First-principles data

| Crystal | Symmetry | Case | Method | Atomic volume [Å3/atom] | experiment |
|---|---|---|---|---|---|
| CaAu5 | P6/mmm | - | PBEsol | 20.1 | - |
| B1 SrO | - | - | PBEsol | 16.9 | volume = 17.01 Å³/atom (diffraction) |
| GaAlAsSb | R3m | - | PBE | 26.7 | - |
| SnSi3CGe3 | Cm | +1.5% uniaxial strain along [010] | PET-MAD-S 1.6 (machine-learned potential) | 19.6 | - |
| PbSnSeTe | P4/mmm | - | WC | 30.6 | - |
| InAl3As4 | Amm2 | - | GFN1-xTB (tight binding) | 22.0 | - |
| K$_2$TaBiO$_6$ | P4/mmm | - | r2SCAN | 13.6 | - |
| HgPbSe2 | P4/mmm | - | PET-MAD-S 1.6 (machine-learned potential) | 26.8 | - |
| Rb$_2$CaSnBr$_6$ | P4/mmm | - | PET-OMat-S (machine-learned potential) | 39.4 | - |
| Hf$_4$CN$_3$ | Cmmm | - | PET-OMAD-S (machine-learned potential) | 11.6 | - |
| ordered Cd$_{0.5}$Hg$_{0.5}$Se | P$\bar{4}$m2 | -0.5% (001) biaxial strain | Stillinger-Weber (force field) | 27.8 | - |
| ordered AlSb$_{0.25}$As$_{0.75}$ | P$\bar{4}$3m | +1.5% (001) biaxial strain | LDA+SOC | 24.1 | - |
| Ge3Si7 | Cm | +1% biaxial strain in the (100) plane | GFN1-xTB (tight binding) | 22.9 | - |
| SnCdF$_4$ | R$\bar{3}$m | - | PBEsol | 14.6 | - |
| Hf$_4$NbN$_5$ | I4/mmm | -1.2% (100) biaxial strain | PET-OMat-S (machine-learned potential) | 11.4 | - |
| L12 Pt$_3$Sn | Pm$\bar{3}$m | under 2 GPa pressure | PBE | 16.5 | Pt3Sn (Pm-3m) at ambient pressure: volume = 16.00 Å³/atom (diffraction) |